Experimentally, unstrained Li2AuSn (F-43m) has a volume of 16.68 Å³/atom (diffraction). Li2AuSn [F-43m, no. 216] (+2.4% biaxial strain in the (111) plane) was studied in SevenNet-l3i5 (machine-learned potential), where its volume per atom equals 18.0 Å³ per atom.
RuW2NbO8 [Cmmm, no. 65] (at 3 GPa) was studied in GGA-PBE, where its volume per atom equals 11.2 Å³ per atom.
When unstrained V2O5 (Pmmn) is measured, the highest zone-centre phonon is 992 cm⁻¹ (Raman spectroscopy). Within MACE-MPA-0 (machine-learned potential), vanadium(V) oxide [Cmmm, no. 65] (on the lattice of Ta2O5) (remark: without LO-TO splitting) is found to have a highest optical phonon frequency at Γ of 449 cm⁻¹.
Mg4GeSiO8 [P3m1, no. 156] (-1.6% uniaxial strain along [0001]) was studied in GGA-PBEsol, where its computed direct band gap equals 4.006 eV.
When PtSi (Pnma) at ambient pressure is measured, the volume is 14.95 Å³/atom (diffraction). platinum silicide [F-43m, no. 216] (at 12 GPa) was studied in PET-MAD-S 1.6 (machine-learned potential), where its volume per atom equals 18.1 Å³ per atom.
Within GGA-PBEsol, scandium tantalate [P-4m2, no. 115] is found to have a volume per atom of 10.4 Å³ per atom.
When BiPO4 (P21/m) is measured, the volume is 13.44 Å³/atom (diffraction). Within r²SCAN, bismuth phosphate [Cmmm, no. 65] is found to have a volume per atom of 11.5 Å³ per atom.
zirconium disulfide [Pca2_1, no. 29] was studied in GGA-PBEsol, where its energy per atom referenced to the P21/c structure equals 37.44 meV atom⁻¹.
Within SCAN, Ti2NbVO8 [C2/m] is found to have a magnetic moment per atom of 0.17 μ_B/atom.
Ba2SrTi3O9 [P4mm, no. 99] (-0.8% biaxial strain in the (001) plane) was studied in PET-OMat-S (machine-learned potential), where its volume per atom equals 13.1 Å³ per atom.
Ba2OCl2 [Cmmm, no. 65] was studied in PBE+D3(BJ) (remark: doubtful: it includes the strain energy of another functional's geometry), where its formation enthalpy equals -2.60 eV atom⁻¹.
VSn3S8 [R-3m, no. 166] was studied in GGA-PBE, where its magnetic moment per atom equals 0.08 μ_B/atom.
Nb3TiO8 [P2/m, no. 10] was studied in LDA (remark: doubtful: it includes the strain energy of another functional's geometry), where its formation enthalpy equals -3.20 eV atom⁻¹.
Bi2CoAlO6 [P4/mmm] was studied in GGA-PBE, where its ρ equals 9.114 g/cm^3, its mean nearest-neighbour distance equals 2.053 Å, its a-axis length equals 5.365 Å, its lattice parameter c equals 3.797 Å and its average nearest-neighbor distance at the 6-coordinate Co site equals 1.896 Å.
Fe2PCl [P-4m2, no. 115] was studied in GGA-PBEsol, where its N(E) within ~0.2 eV of E_F equals 0.811 states/eV per atom, its ⟨v_F⟩ equals 1.881 10⁵ m/s, its spin polarisation near the Fermi level equals -72.06 % and its maximum atom-resolved spin moment equals 2.181 μ_B.
Within GGA-PBE, Sc2TiSiO7 [Cm, no. 8] (-3.6% biaxial strain in the (001) plane) is found to have an energy difference ΔE with respect to the unstrained lattice of 24.92 meV atom⁻¹ and a mean in-plane stress σ_∥ (positive = tensile) of -8.867 GPa.